1. CdCl2-type cobalt dichloride: hybrid DFT (HSE06) (remark: of the electrons alone, at long wavelengths) index of refraction (n) 1.72, birefringence 0.271 [lab value: refractive index = 1.51 (at 630 nm)]
2. ErFeO3 in Pnma: DFT-PBE (remark: of the electrons alone, at long wavelengths) index of refraction (n) 3.45, birefringence 0.233
3. B1 strontium monoselenide: B3LYP (remark: of the electrons alone, at long wavelengths) index of refraction (n) 2.12, birefringence 0.000 [lab value: refractive index = 2.22 (at 589 nm)]
4. monoclinic bismuth iron molybdate: DFT-PBE (remark: of the electrons alone, at long wavelengths) index of refraction (n) 2.47, birefringence 0.184
5. α-gallium(III) nitride: DFT (LDA) (remark: of the electrons alone, at long wavelengths) index of refraction (n) 2.38, birefringence 0.0362 [lab value: refractive index = 2.4 (hexagonal)]
6. tetragonal barium dioxide: DFT (LDA) (remark: of the electrons alone, at long wavelengths) index of refraction (n) 1.93, birefringence 0.0829 [lab value: refractive index = 1.85 (at 589 nm, greatest principal value)]
7. 6H-perovskite Ba₃ZnSb₂O₉: revPBE+D3 (remark: of the electrons alone, at long wavelengths) index of refraction (n) 2.08, birefringence 0.0403
8. chalcopyrite zinc tin diphosphide in I4̄2d: DFT (r2SCAN) (remark: of the electrons alone, at long wavelengths) index of refraction (n) 3.25, birefringence 0.00395
9. chalcopyrite CuGaS2 in I-42d, on the r2SCAN structure: r2SCAN with independent particles and r2SCAN's gap (remark: at long wavelengths) index of refraction (n) 2.77, birefringence 0.0170 [lab value: refractive index = 2.67 (chalcopyrite), size of the birefringence = 0.0057 (ne < no)]
10. BaGa₂Si₂O₈ in C2/c: BLYP (remark: of the electrons alone, at long wavelengths) index of refraction (n) 1.67, birefringence 0.0118
11. magnesium aluminum oxide spinel in Fd3̄m, on the r2SCAN+D4 structure: DFT (r2SCAN) (remark: of the electrons alone, at long wavelengths) index of refraction (n) 1.70, birefringence 0.000 [lab value: refractive index = 1.719 (spinel, ceramic, at 546 nm)]
12. rocksalt table salt: HSEsol (remark: of the electrons alone, at long wavelengths) index of refraction (n) 1.56, birefringence 0.000 [lab value: refractive index = 1.5442 (at 589 nm, 293 K)]
13. thortveitite-type manganous pyrophosphate: BLYP (remark: of the electrons alone, at long wavelengths) index of refraction (n) 1.84, birefringence 0.0573 [lab value: refractive index = 1.695 (at 589 nm)]
14. B2 caesium bromide: HSEsol (remark: of the electrons alone, at long wavelengths) index of refraction (n) 1.73, birefringence 0.000 [lab value: refractive index = 1.709 (single crystal, at 500 nm, 298 K)]
15. potassium iodide in Fm3̄m, on the r2SCAN+rVV10 structure: r2SCAN with spin-orbit coupling, by independent particles and with the shift to HSE06's gap, at long wavelengths index of refraction (n) 1.72, birefringence 0.000 [lab value: refractive index = 1.6664 (cubic, at 589 nm)]
16. zincblende aluminium phosphide in F4̄3m, on the r2SCAN+rVV10 structure: DFT (r2SCAN) (remark: of the electrons alone, at long wavelengths) index of refraction (n) 2.71, birefringence 0.000 [lab value: refractive index = 3.03 (near the band-gap wavelength)]